compound  symmetry  system  functional  remark  result  expt.
YMn2Ge2C  P4/mmm  -  DFT (PBE)  -  energy of formation -0.39 eV per atom  -
AlAg  R-3m  -  DFT (PBEsol)  -  density of states within about 0.2 eV of the Fermi level 0.347 states/eV per atom  -
Si4C  Cm, #8  biaxial ε∥ = -0.5%, (0001) plane  DFT (PBEsol)  -  volume 15.6 Å³ per atom  -
AlB5N6  P-6m2, #187  -  DFT-LDA  -  volume 9.9 Å³ per atom  -
Pb3CdTe4  R-3m, #166  -  B3LYP  -  calculated smallest direct gap 1.548 eV  -
InGaS2  -  two-dimensional (2D) nanosheet  PW91  -  calculated smallest direct gap 2.181 eV  -
Bi2O2Te  I4/mmm, #139  at the lattice parameters of Bi2O2Se  DFT (PBEsol)  -  elastic constant C44 58.37 GPa  -
ZnHgSSe  Pmm2, #25  biaxial ε∥ = +3%, (001) plane  GW (G0W0@PBE)  -  calculated smallest direct gap 0.658 eV  -
GeS2  -  two-dimensional (2D) nanosheet  DFT (PBE)  -  mean in-plane Young's modulus of the sheet 18.23 N/m  -
Mn2SeTe  R-3m, #166  +3.6% shear, axes [11-20] and [1-100]  PET-OMat-S (machine-learned potential)  -  energy relative to the unstrained cell 2.209 meV/atom; shear stress 0.926 GPa  -
ScNbO4  Cmmm  -  DFT (PBE)  -  hole mass (harmonic mean over directions) 2.172 m_e  -
PdNi3Ge2Si2  Pm  at 10 GPa  CHGNet 0.3.0 (machine-learned potential)  doubtful: it relaxed to a cell whose proportions differ from the given one's by over 8%  volume 12.8 Å³ per atom  -
RuSi  Fm-3m, #225  -  DFT-LDA  doubtful: it includes the strain energy of another functional's geometry  energy relative to the P213 structure 697.8 meV/atom  -
Na2Li2TeSe3  P3m1, #156  -  PBE+D3(BJ)  -  volume 22.8 Å³ per atom  -
ZrGeO4  P4/nbm  -  DFT (PBEsol)  without LO-TO splitting  top optical phonon 799 cm⁻¹  ZrGeO4 (I41/a): highest zone-centre phonon 802 cm⁻¹ (powder, Raman spectroscopy)
AlB2N2P  Cm, #8  ε_[001] = -1.5%, uniaxial  PBE+D3(BJ)  -  energy relative to the unstrained cell 0.363 meV/atom; uniaxial stress, positive in tension -0.462 GPa  -
TiMoS2Se2  P3m1  -  PBE+D3(BJ)  -  volume 19.0 Å³ per atom  -
TaNb4VN6  P4/mmm, #123  pressure: 2.5 GPa  DFT (PBEsol)  -  density of states within about 0.4 eV of the Fermi level 0.514 states/eV per atom; spin polarisation near the Fermi level 5.48 %; largest spin moment on one atom 0.715 μB  -
Sr2ZnN2  I4/mmm, #139  biaxial ε∥ = +1%, (001) plane  DFT (PBE)  -  volume 19.7 Å³ per atom  unstrained Sr2ZnN2 (I4/mmm): volume 19.24 Å³/atom (diffraction)
TaNbW2Se8  Pmm2, #25  -  GFN1-xTB (tight binding)  -  bulk modulus 55 GPa  -
TiSbI  P3m1, #156  pressure: 1 GPa  HSE06 hybrid DFT  -  calculated smallest direct gap 0.865 eV  -
InGaNSb  P3m1, #156  -  revTPSS  doubtful  mean Fermi velocity 4.208 10⁵ m/s  -
Sr2TiRuO6  I4/m, #87  biaxial ε∥ = +1.2%, (001) plane  rev-vdW-DF2  -  net moment 0.20 μB per atom  -
SrZrSe3  P63/mmc, #194  pressure: 2 GPa  r2SCAN meta-GGA  -  volume 26.7 Å³ per atom  -
Hf2ZrTi2N5  I4/mmm, #139  -  vdW-DF  -  density of states within about 0.2 eV of the Fermi level 0.382 states/eV per atom  -
GaAl5Sb6  Cm, #8  -  HSE06@PBE  -  calculated band gap 1.43 eV  -
FePdCo2  I4/mmm, #139  biaxial ε∥ = -1.2%, (001) plane  DFT-LDA  -  density of states within about 0.2 eV of the Fermi level 1.061 states/eV per atom; mean Fermi velocity 2.972 10⁵ m/s; spin polarisation near the Fermi level -68.37 %; largest spin moment on one atom 2.666 μB  -
GeCSn6  Cm, #8  -  DFT (PBEsol)  -  energy of formation 0.38 eV per atom  -
SrCaRu2O6  Imm2, #44  ε_[100] = -1%, uniaxial  DFT (PBEsol)  -  net moment 0.35 μB per atom  -
FePd6Au  P4/mmm, #123  (110)-plane biaxial strain: +1.5%, cell clamped out of plane  DFT (PBE)  -  density of states within about 0.2 eV of the Fermi level 1.002 states/eV per atom; spin polarisation near the Fermi level -34.85 %; largest spin moment on one atom 3.320 μB; energy relative to the unstrained cell 7.542 meV/atom; mean in-plane stress, positive in tension 5.082 GPa  -
CdGeI6  -  two-dimensional (2D) nanosheet  DFT (PBEsol)  -  electron affinity 5.67 eV  -
NiCu2Zn  P4/mmm  -  DFT-LDA  -  lowest optical phonon at the zone centre (negative if imaginary) 186.1 cm⁻¹  -